| formula | space group | system | theory | average volume per atom [A^3/atom] | measured |
|---|---|---|---|---|---|
| In6O8(O2) | No. 14 | - | r2SCAN meta-GGA | 12.5 | - |
| Cu2RhTiO6 | No. 66 | - | r2SCAN meta-GGA | 10.4 | - |
| AgTiO2 | No. 12 | - | r2SCAN+U | 12.4 | - |
| K3CoFe3O8 | No. 1 | - | HSE06 hybrid DFT | 17.0 | - |
| MgCu3ZnSi | No. 160 | - | r2SCAN meta-GGA | 13.3 | - |
| Ba2ZnSe3 | No. 129 | non-spin-polarized | r2SCAN meta-GGA | 30.9 | - |
| Nb2VO7 | No. 5 | - | r2SCAN+U+rVV10 | 13.2 | - |
| BiSc2AlTe5 | No. 6 | - | r2SCAN+rVV10 | 32.7 | - |
| Ba4CaGd3Y4O15 | Pm | - | r2SCAN meta-GGA | 16.5 | - |
| Ir2OsO6 | No. 136 | - | r2SCAN meta-GGA | 10.6 | - |
| As2TeSe2 | No. 160 | - | r2SCAN+D4 | 24.9 | - |
| LaCoGe | No. 109 | - | r2SCAN meta-GGA | 21.9 | LaCoGe (P4/nmm): volume = 20.60 Å³/atom (diffraction) |
| BP | Pa-3 | - | r2SCAN meta-GGA | 11.1 | BP (F-43m): volume = 11.68 Å³/atom (diffraction) |
| La2Cu3O6 | No. 35 | - | r2SCAN+U+rVV10 | 14.4 | - |
| WCr2 | No. 139 | - | r2SCAN meta-GGA | 13.4 | - |
| KAu | No. 225 | - | r2SCAN meta-GGA | 36.9 | - |